| compound | space group | case | method | theoretical VBM–CBM gap [eV] | measured |
|---|---|---|---|---|---|
| orthorhombic InCuSTe | I212121 | - | HSE06 | 0.78 | - |
| trigonal VWSe3Te | P3m1 | on the lattice of WMoSe3Te | HSE06+D3(BJ) | 0.00 | - |
| monoclinic Al3In4P6Sb | Cm | +4.5% shear strain between [001] and [010] | HSE06 | 1.71 | - |
| orthorhombic Ga2Al2P3As | Fmm2 | - | HISS | 2.36 | - |
| LuTaSe4 | P2/c | - | HSE03 | 1.00 | - |
| CsNa2CuO2 | I4/mmm | - | WC | 1.85 | - |
| cubic PdNb3 | Pm-3n | - | LAK | 0.00 | - |
| rhombohedral Mo2Ti3Si2C7 | R3m | -0.75% biaxial strain in the (0001) plane | HSE06 | 0.00 | - |
| monoclinic Nb2S5 | C2/m | - | HSE06 | 0.37 | - |
| monoclinic hafnium trisulfide | P21/m | +1.5% uniaxial strain along [010] | TASK | 2.00 | unstrained HfS3 (P21/m): band gap = 1.95 eV |
| orthorhombic Al2CaTe4 | Cccm | - | DSH | 2.37 | - |
| tetragonal AgLi2AsS4 | I-42m | +3% biaxial strain in the (100) plane | MS2 | 1.77 | - |
| cubic copper(I) oxide | Pn-3m | at 8 GPa | vdW-DF3-opt1 | 0.77 | Cu2O (Pn-3m) at ambient pressure: band gap = 2.2 eV (0 K) |
| tetragonal MgBaAsCl | P4/nmm | - | DD-RSH-CAM | 2.48 | - |
| monoclinic Ga3InSbAs3 | Pm | - | HSE06 | 0.59 | - |
| rhombohedral BiInAg2Cl6 | R3 | on the lattice of Na2InBiCl6 | DD-RSH-CAM | 4.57 | - |